Simulation summary

crystal & symmetry & system & functional & result & observed \\
\hline
LaEuScO4 & I4mm & - & DFT (r2SCAN) & heat of formation -3.53 eV atom⁻¹ & - \\
α-SrCr₂O₄ & - & - & DFT (r2SCAN) & magnetic moment 0.00 μB per atom & - \\
LiBF₄ & C222₁ & - & DFT (r2SCAN) & bulk modulus B 4 GPa & - \\
tetragonal spinel MnV₂O₄ & I4₁/a & double counting: following, kelvin: 600 & PBEsol+DMFT at 600 K, paramagnetic & paramagnetic DFT+DMFT gap 0.8 eV; max. long-lived local moment mz (DMFT, PM phase) 4.8 μB; largest unscreened (instantaneous) local moment along one axis within DMFT 4.84 μB & - \\
CsNiAsO₄ & R3̄ & - & r²SCAN+U & heat of formation -1.66 eV atom⁻¹ & - \\
Gd2Si2O7 & C2/m & - & DFT (PBE) & V/N 13.8 A^3/atom & Gd2Si2O7 (P-1): volume = 12.29 Å³/atom (diffraction) \\
CaAlTiN₃ & P6₃mc & - & DFT (PBE) & V/N 11.5 A^3/atom & - \\
RbCr₅S₈ & C2/m & - & hybrid DFT (HSE06) & spin-alignment-induced bandgap narrowing in HSE06 0.28 eV; HSE06 electronic gap with all magnetic moments aligned parallel 1.76 eV & - \\
SrZnBi₂ & I4/mmm & - & r²SCAN+rVV10 & heat of formation -0.54 eV atom⁻¹ & - \\
BaFeBO4 & P31c & - & r²SCAN+U & V/N 13.4 A^3/atom & - \\
MgCoRh2 & Fm-3m & - & DFT (PBE) & largest atom-resolved magnetic moment 2.22 μB; saturation magnetization 0.75 T; magnitude of the spin polarisation of the Fermi-level density of states 81 %; ferromagnetic stabilization energy relative to the lowest competing magnetic order 46 meV per magnetic atom & - \\
alpha-MnMoO₄ & - & - & DFT (r2SCAN) & magnetic moment 0.00 μB per atom & - \\
YPtAs & P63/mmc & - & DFT (PBE) & heat of formation -1.23 eV atom⁻¹ & - \\
MgReO₃ & R3c & - & DFT (r2SCAN) & maximal altermagnetic spin-splitting energy 0.19 eV; mean altermagnetic spin-splitting energy ⟨ΔE⟩ 0.032 eV; stabilization energy of the best altermagnetic state over the best non-altermagnetic state 56.6 meV per magnetic atom & - \\
Li₃TaO₄ & P2/c & - & DFT (PBE) & V/N 9.6 A^3/atom & volume = 9.40 Å³/atom (diffraction) \\
Ti₂RuAl & Fm3̄m & - & DFT (PBEsol) & heat of formation -0.42 eV atom⁻¹ & - \\